According to r2SCAN meta-GGA, the (101) surface of Sr3Cd8Ge4 (I4/mmm) (ending in Cd over Cd and Ge) has a work function of 3.82 eV.

According to r2SCAN meta-GGA, a (110)-oriented Al2ZrSc surface (P4/mmm, #123) (terminated by Al2ZrSc over Al2ZrSc) has a work function of 3.74 eV.

At the r2SCAN meta-GGA level, the (211) surface of V (Im-3m) (ending in half a plane of V over V) shows a work function of 4.21 eV. In the lab, V (Im-3m) shows a work function of 4.3 eV.

At the r2SCAN meta-GGA level, a (100)-oriented surface of enargite (Cu3AsS4) (terminated by CuAsS2 over Cu2S2) shows a work function of 5.61 eV.

At the r2SCAN meta-GGA level, a (001)-oriented Ga2Co3Mn surface (Cmmm, #65) (terminated by half a plane of Co over MnGa2) shows a work function of 4.14 eV.

According to r2SCAN meta-GGA, the (111) surface of LiCo2Ge (Fm-3m) (ending in half a plane of Li over Co) has a work function of 2.84 eV.

At the r2SCAN meta-GGA level, a (010)-oriented NbSi surface (Cmcm, #63) (terminated by Nb over Si) shows a work function of 4.30 eV.

According to r2SCAN meta-GGA, a (0001)-oriented SnCoZr surface (P-62m, #189) (terminated by Co2Sn3 over Zr3Co) has a work function of 4.52 eV.

According to r2SCAN meta-GGA, a (100)-oriented Tl3Gd surface (Pm-3m, #221) (terminated by 2 Tl over GdTl) has a work function of 4.05 eV.

According to r2SCAN meta-GGA, a (110)-oriented V3Te surface (Pm-3n, #223) (terminated by Te over V) has a work function of 4.12 eV.

According to r2SCAN meta-GGA, a (021)-oriented NiCuS2 surface (Cmc2_1, #36) (terminated by S over Cu) has a work function of 5.75 eV.

At the r2SCAN meta-GGA level, a (001)-oriented Co2Si3 surface (P-4c2, #116) (terminated by half a plane of CoSi2 over Co) shows a work function of 4.74 eV.

According to r2SCAN meta-GGA, the (100) surface of ScHfN2 (P4/mmm) (ending in half a plane of HfN over ScN) has a work function of 2.09 eV.

At the r2SCAN meta-GGA level, the (0001) surface of UPtAl (P-62m) (ending in U3Pt over Pt2Al3) shows a work function of 3.18 eV.

At the r2SCAN meta-GGA level, a (101)-oriented surface of cobalt monogermanide (CoGe) (Pnma, #62) (terminated by Ge over Ge and 2 Co) shows a work function of 5.00 eV.

According to r2SCAN meta-GGA, a (100)-oriented ZnCo8 surface (I4/mmm, #139) (terminated by 3 Co over 3 Co) has a work function of 4.26 eV.

At the r²SCAN+rVV10 level, the (100) surface of La6Ge2Te3Se (C2/m) (ending in La over TeSe) shows a work function of 2.51 eV.

According to r2SCAN meta-GGA, a (101)-oriented Zn3AuSr surface (I4mm, #107) (terminated by Sr over Zn and Au) has a work function of 2.33 eV.

At the r2SCAN meta-GGA level, a (11-20)-oriented Zn2Ta surface (P6_3/mmc, #194) (terminated by Zn over Ta2Zn2) shows a work function of 4.61 eV.

At the r2SCAN meta-GGA level, a (100)-oriented Ga2Co3Mn3 surface (Pmmm, #47) (terminated by MnCoGa2 over Mn2Co2) shows a work function of 4.59 eV.

At the r2SCAN meta-GGA level, a (001)-oriented Ni5Fe surface (Cmmm, #65) (terminated by FeNi2 over 3 Ni) shows a work function of 4.82 eV.

According to r2SCAN meta-GGA, a (101)-oriented Zn2CaGe2 surface (I4/mmm, #139) (terminated by Zn over Ge) has a work function of 4.54 eV.

At the r2SCAN meta-GGA level, a (010)-oriented Cu3PSe3S surface (Cm, #8) (terminated by CuPSeS over CuSe) shows a work function of 5.65 eV.

At the r2SCAN meta-GGA level, a (10-11)-oriented Al9Sr5 surface (R-3m, #166) (terminated by Sr over Sr and Al) shows a work function of 2.39 eV.